Simulation summary

Within DFT (PBEsol), VSnGe [P3_212] is found to have a calculated band gap of 0.00 eV.
vanadium(IV) selenide [Cmcm] was studied in rVV10, where its calculated band gap equals 0.00 eV.
The (0001) surface of Cu3In [P63/mmc] (8.6 Å film) was studied in PBEsol+D3(BJ), where its calculated band gap equals 0.00 eV.
Within hybrid DFT (HSE06), Hf5CN4(100) surface [C2/m] (18.5 Å thick film) is found to have a calculated band gap of 0.00 eV.
Within hybrid DFT (HSE06), Ti2CrCo [P4/mmm] is found to have a calculated band gap of 0.00 eV.
Nb5Cr [Cmmm] was studied in HSE12s, where its calculated band gap equals 0.00 eV.
NiCu2Al [R3m] was studied in DFT (LDA), where its calculated band gap equals 0.00 eV.
Ru2Co3Ni5Ag6 [P1] was studied in DFT (r2SCAN), where its calculated band gap equals 0.00 eV.
Within hybrid DFT (HSE06), ordered In0.4Al0.6As(010) surface [Cm] (8.3 Å thick film) is found to have a calculated band gap of 1.80 eV.
CsPb2Cl5 [Immm] was studied in HSEsol, where its calculated band gap equals 4.20 eV. Measurements on CsPb2Cl5 (I4/mcm) find an optical gap of 4.27 eV (from a direct Tauc plot, at an unstated temperature, by optical absorption, on a thin single-crystal plate).
Within hybrid DFT (HSE06), ordered Mg0.5Zn0.5Se(100) surface [Pmn2_1] (8.2 Å thick film) is found to have a calculated band gap of 3.33 eV.
Within DFT (PBEsol), Mo3FeAl2C2 [Cm] is found to have a calculated band gap of 0.00 eV.
BaCa2Mg2Sn2(10-11) surface [R-3m] (13.0 Å thick film) was studied in HISS, where its calculated band gap equals 0.00 eV.
Within hybrid DFT (HSE06), the (101) surface of Ir3Ge [I4/mcm] (8.8 Å film) is found to have a calculated band gap of 0.00 eV.
Within HISS, ScMo2Al4 [I4/mmm] is found to have a calculated band gap of 0.00 eV.
Within HISS, Na4OI2(100) surface [I4/mmm] (11.6 Å thick film) is found to have a calculated band gap of 3.93 eV.